DFT results

Compound & Symmetry & Case & Functional & Remark & Result & experimental value \\
\hline
AgCrSSe & R3m & +1% uniaxial strain along [0001] & PBEsol & - & maximum site-projected spin moment 2.708 Bohr magnetons; strain energy per atom 0.561 meV/atom; stress along the uniaxial loading direction (positive for tension) 0.983 GPa & - \\
GdNi8As2P3 & Pmmn & - & PBE+U & - & maximum site-projected spin moment 6.920 Bohr magnetons & - \\
NiFe$_{3}$Zn$_{2}$O$_{8}$ & R$\bar{3}$m, rhombohedral & - & r2SCAN & - & maximum site-projected spin moment 4.080 Bohr magnetons & - \\
Co$_{4}$CdO$_{5}$ & Cm, monoclinic & - & PBEsol & - & maximum site-projected spin moment 2.229 Bohr magnetons & - \\
Ni$_{2}$CsF$_{6}$ & Fd$\bar{3}$m, cubic & - & PBE+U & - & maximum site-projected spin moment 1.620 Bohr magnetons & - \\
spinel Cr$_{2}$ZnS$_{4}$ & Fd$\bar{3}$m, cubic & - & PBEsol & - & maximum site-projected spin moment 2.843 Bohr magnetons & - \\
FeCuLiF$_{6}$ & P4$_{2}$nm, tetragonal & - & PBE+U & - & maximum site-projected spin moment 4.410 Bohr magnetons & - \\
CdCl2-type NiCl$_{2}$ & - & -4.5% isotropic strain within the (0001) plane & PBE+D3(BJ) & - & maximum site-projected spin moment 1.424 Bohr magnetons; strain energy per atom 33.33 meV/atom; direction-averaged in-plane stress σ$_{ip}$ (positive for tension) -6.199 GPa & unstrained NiCl2 (R-3m): ordered moment = 2.11 μB (for Ni) \\
Ni$_{6}$Mo$_{2}$Ge$_{3}$ & Pmmn, orthorhombic & - & PBE & - & maximum site-projected spin moment 0.000 Bohr magnetons & - \\
Mn$_{3}$CaCs$_{4}$F$_{12}$ & R$\bar{3}$m, rhombohedral & - & r2SCAN & - & maximum site-projected spin moment 4.610 Bohr magnetons & - \\
MoCr$_{2}$ZrN$_{4}$ & P3m1, trigonal & P3m1 atomic arrangement with 12% mixed pairs & PBEsol & not the ground state; doubtful: a reported test of magnetic order or of stability may not show what is said of it & maximum site-projected spin moment 0.002 Bohr magnetons & - \\
Ni$_{2}$Mg$_{2}$OF$_{6}$ & Fd$\bar{3}$m, cubic & - & r2SCAN & - & maximum site-projected spin moment 1.740 Bohr magnetons & - \\
Ag2MnSi2O6 & Fdd2 & - & PBE+U & - & maximum site-projected spin moment 4.580 Bohr magnetons & - \\
NiMnAgF$_{6}$ & P4$_{2}$nm, tetragonal & - & PBE+U & - & maximum site-projected spin moment 4.310 Bohr magnetons & - \\
Bi3CoO6 & P1 & - & r2SCAN & - & maximum site-projected spin moment 2.720 Bohr magnetons & - \\
Cr$_{3}$VNaO$_{8}$ & Cm, monoclinic & - & PBE+U & - & maximum site-projected spin moment 2.890 Bohr magnetons & - \\
RuZrPb$_{2}$O$_{6}$ & Fm$\bar{3}$m, cubic & - & r2SCAN & doubtful & maximum site-projected spin moment 1.117 Bohr magnetons & - \\
RuSrO$_{3}$ & Imma, orthorhombic & - & HSE06 & - & maximum site-projected spin moment 1.177 Bohr magnetons & RuSrO3 (perovskite, Pnma): ordered moment = 1.4 μB (for Ru, neutron diffraction) \\
NiBa$_{2}$Se$_{3}$O$_{9}$ & P$\bar{1}$, triclinic & - & PBE+U & - & maximum site-projected spin moment 1.800 Bohr magnetons & - \\
Mn2Ta2O7 & Fd-3m & - & SCAN & not the ground state & maximum site-projected spin moment 4.607 Bohr magnetons & - \\
FeSbO4 & Cmmm & +1.2% uniaxial strain along [010] & HSE06 & - & maximum site-projected spin moment 4.069 Bohr magnetons & - \\
MnNaKF$_{4}$ & Amm2, orthorhombic & - & r2SCAN & - & maximum site-projected spin moment 4.146 Bohr magnetons & - \\
FeBiO$_{3}$ & R3c, rhombohedral & +1% isotropic strain within the (0001) plane & LDA+U & not the ground state & maximum site-projected spin moment 4.145 Bohr magnetons & unstrained FeBiO3 (R3c): ordered moment = 3.75 μB (for Fe) \\
SnMnAg$_{2}$S$_{4}$ & I$\bar{4}$2m, tetragonal & - & MS2 & - & maximum site-projected spin moment 4.248 Bohr magnetons & - \\